Calculated properties

At the r2SCAN+rVV10 level, C₁₂H₁₂Br₁₂ (space group P1̄) shows an average volume per atom of 16.4 A^3/atom.
According to PBEsol, CdHg₃ZnTe₅ (space group R3m) has an average volume per atom of 33.2 A^3/atom.
According to PET-OMAD-S (machine-learned potential), stannite Cu2HgSnSe4 (space group I-42m) (-1.2% biaxial strain in the (001) plane) has an average volume per atom of 23.9 A^3/atom. When unstrained Cu2HgSnSe4 (I-42m) is measured, the volume is 24.25 Å³/atom (diffraction).
According to r2SCAN+D3(BJ), Bi₄Te₂S (space group R3̄m) has an average volume per atom of 32.7 A^3/atom.
According to BLYP, BaHg₂ (space group Imma) (remark: doubtful: it relaxed to a cell whose proportions differ from the given one's by over 8%) has an average volume per atom of 33.0 A^3/atom.
At the r²SCAN level, Pb₃Ag₂Zn₂P₄ (space group P3̄m1) shows an average volume per atom of 21.8 A^3/atom.
According to r²SCAN, rhombohedral BFO (space group R3c) (biaxial ε∥ = -2%, (112̄0) plane) has an average volume per atom of 12.1 A^3/atom. As measured, unstrained BiFeO3 (R3c) has a volume of 12.36 Å³/atom (296 K, diffraction).
According to r²SCAN, In₄NPAs₂ (space group P4̄m2) has an average volume per atom of 24.0 A^3/atom.
According to PET-MAD-S 1.6 (machine-learned potential), SrMg₂PbGe (space group I4mm) has an average volume per atom of 26.4 A^3/atom.
At the PBEsol level, Cu₂ZnGa₂S₅ (space group Cm) (biaxial ε∥ = -1.2%, (010) plane) shows an average volume per atom of 18.2 A^3/atom.
At the HSE03 level, HfAlIr₂ (space group Fm3̄m) shows an average volume per atom of 15.6 A^3/atom.
At the r2SCAN+D3(BJ) level, C28H20N2O2S2 (space group P21/c) (at 1 GPa) shows an average volume per atom of 9.2 A^3/atom. In the lab, C28H20N2O2S2 (P21/c) at ambient pressure shows a volume of 10.08 Å³/atom (123 K, diffraction).
According to r²SCAN, Cu₄ZnCdSi₂S₄Se₄ (space group P1) (under uniaxial strain of +0.5% in the [010] direction) has an average volume per atom of 20.1 A^3/atom.
According to r²SCAN, cubic perovskite barium bismuth oxide (at p = 4.5 GPa) has an average volume per atom of 16.2 A^3/atom. In experiments on BaBiO3 (C2/m) at ambient pressure, the volume is 16.35 Å³/atom (diffraction).
According to PBEsol, AuSnSb (space group P3m1) has an average volume per atom of 24.3 A^3/atom.
According to MACE-MPA-0 (machine-learned potential), Nb3TaTi4 (space group P4/mmm) (remark: doubtful: it relaxed to a cell whose proportions differ from the given one's by over 8%) has an average volume per atom of 17.6 A^3/atom.
At the MACE-MPA-0+D3(BJ) (machine-learned potential) level, CTe₂ (carbon ditelluride) (space group R3̄c) (remark: doubtful: it relaxed to a cell whose proportions differ from the given one's by over 8%) shows an average volume per atom of 34.0 A^3/atom.
At the r2SCAN+rVV10 level, HgI (mercury(I) iodide) (space group I4/mmm) shows an average volume per atom of 35.5 A^3/atom. In experiments on it, the volume is 34.92 Å³/atom (150 K, diffraction).
At the HSE06+D3(BJ) level, C₂H₆S₂ (space group P2₁2₁2₁) shows an average volume per atom of 11.3 A^3/atom.
At the r²SCAN level, In₂Ga₂AsSb₃ (space group R3̄m) shows an average volume per atom of 24.6 A^3/atom.
According to PBEsol, LiYbSi (space group P6̄m2) has an average volume per atom of 19.9 A^3/atom.
According to PBEsol, CsRbCd₂SbAs (space group P1) has an average volume per atom of 32.1 A^3/atom.
According to r²SCAN, Nb₂MnIn (space group P4/mmm) (biaxial ε∥ = -1.5%, (001) plane) has an average volume per atom of 16.7 A^3/atom.
According to PBEsol, CoNiIn₁₂ (space group I4/mmm) (biaxial ε∥ = -1.5%, (110) plane) has an average volume per atom of 22.3 A^3/atom.